Simulation summary

PET-MAD-S 1.6 (machine-learned potential) run on TaNbGe₂ in P6̄m2 finished: volume = 21.8 Å³ per atom
DFT (PBE) run on hexagonal NiSe in P63/mmc finished: volume = 15.5 Å³ per atom [measured: volume = 15.55 Å³/atom (diffraction)]
DFT (r2SCAN) run on Na2O in Fm-3m finished: volume = 13.8 Å³ per atom [measured: volume = 14.25 Å³/atom (diffraction)]
DFT (PBE) run on CaF2-type PtGa₂, at 2 GPa finished: volume = 17.8 Å³ per atom [measured: PtGa2 (Fm-3m) at ambient pressure: volume = 17.21 Å³/atom (diffraction)]
WC run on 2H-CuInO2 in P63/mmc finished: volume = 13.9 Å³ per atom [measured: CuInO2 (R-3m): volume = 13.60 Å³/atom (diffraction)]
MACE-MPA-0 (machine-learned potential) run on δ-tungsten carbide, -2.4% uniaxial strain along [0001] finished: volume = 10.1 Å³ per atom [measured: unstrained WC (P-6m2): volume = 10.38 Å³/atom (diffraction)]
optB88-vdW run on 2H graphite (carbon) finished: volume = 8.7 Å³ per atom [measured: volume = 8.82 Å³/atom (diffraction)]
PET-MAD-S 1.6 (machine-learned potential) run on Ga3P2N in I-4m2 finished: volume = 16.9 Å³ per atom